formula; symmetry; functional; result; observed
Ti5MoGa3; P63/mcm; r2SCAN; "field gradient Vzz (Mo) -6.45 ×10²¹ V/m²; field gradient's asymmetry (Mo) 0.00; quadrupole coupling size (Mo) 3.43 MHz; highest NQR line (Mo) 1.03 MHz; field gradient Vzz (Ga) -2.16 ×10²¹ V/m²; field gradient's asymmetry (Ga) 0.78"; -
AlPd4Sc3; I4/mmm; r2SCAN; "field gradient Vzz (Pd) 3.43 ×10²¹ V/m²; field gradient's asymmetry (Pd) 0.60; quadrupole coupling size (Pd) 54.7 MHz; highest NQR line (Pd) 15.5 MHz; field gradient Vzz (Al) 0.18 ×10²¹ V/m²; field gradient's asymmetry (Al) 0.00"; -
alpha-aluminum(III) oxide; -; r2SCAN; "field gradient Vzz (Al) 0.54 ×10²¹ V/m²; field gradient's asymmetry (Al) 0.00; quadrupole coupling size (Al) 1.92 MHz; highest NQR line (Al) 0.576 MHz; field gradient Vzz (O) -3.87 ×10²¹ V/m²; field gradient's asymmetry (O) 0.51"; quadrupole coupling 2.4 MHz (for Al, for ²⁷Al, by nuclear magnetic resonance, on a single crystal)
CaLaPt8Ga2; P6/mmm; r2SCAN; "field gradient Vzz (Ca) 0.52 ×10²¹ V/m²; field gradient's asymmetry (Ca) 0.00; quadrupole coupling size (Ca) 0.518 MHz; highest NQR line (Ca) 0.111 MHz; field gradient Vzz (La) 12.2 ×10²¹ V/m²; field gradient's asymmetry (La) 0.00"; -